Computed values

1. ordered In0.5Ga0.5Se (R3m, no. 160): PBE+D3 conduction-band effective mass 0.07 m0
2. CsCl-type LaZn (Pm-3m, no. 221), (110) surface plane, 8.0 Å film: PBE+D4 (remark: doubtful: it includes the strain energy of another functional's geometry) E_surf 0.9 J/m2
3. KNa2TaNb2O9 (Pm, no. 6): DFT (PBEsol) (remark: doubtful) hole eff. mass (directional harmonic avg.) 1.562 m0
4. zinc blende cadmium sulfide, (110) surface plane, 14.6 Å film: DFT (PBE) mean nearest-neighbor separation 2.525 Å, distance between the top and bottom atomic planes of the slab 12.85 Å, min. internuclear distance 2.477 Å
5. NaMgF3 (Pnma), neutral F vacancy (4-fold site), 40-atom cell, from the pure elements: DFT (PBEsol) formation energy 6.7 eV
6. SnSi2CGe2 (Imm2), (100) surface, 5.4 Å film: DFT (PBEsol) electronic DOS in a window of about ±0.2 eV centered on the Fermi energy 0.320 states/eV per atom
7. FeNiB2 (Pmn2_1, no. 31), S-on-B substitution (next to 2 B, 3 Fe and 4 Ni), 1 in 16: DFT (PBE) electronic DOS in a window of about ±0.4 eV centered on the Fermi energy 0.515 states/eV per atom
8. In2PBr (Pmn21), sheet, 2 layers: DFT-LDA (remark: doubtful: the gap is so narrow that the bands may be inverted) conduction-band effective mass 0.26 m0
9. ordered Na0.75Li0.25S (P-6m2, no. 187), (11-20) surface plane, 4.3 Å film: DFT (PBEsol) calculated lowest direct band-gap energy E_dir 1.623 eV
10. Ba2MgB6O12 (R-3, no. 148), Na-on-Ba substitution, 1 in 4: DFT (PBE) (remark: doubtful: the moment doesn't fit the electron count, so bands are partly filled on this k-mesh) net spin magnetization integrated over the cell 0.769 Bohr magnetons, largest single-site spin moment (m_max) 0.164 Bohr magnetons
11. β-tin silicon (I4_1/amd, no. 141): DFT (PBEsol) volume per atom 15 Å3/atom [measured: Si (Fd-3m): volume 20.02 Å³/atom (298 K, diffraction)]
12. ordered Mg0.5Cd0.5Te (P3m1, no. 156), neutral Te vacancy (next to 3 Cd and 1 Mg), 36-atom cell, from the pure elements: DFT (PBEsol) formation energy 2.7 eV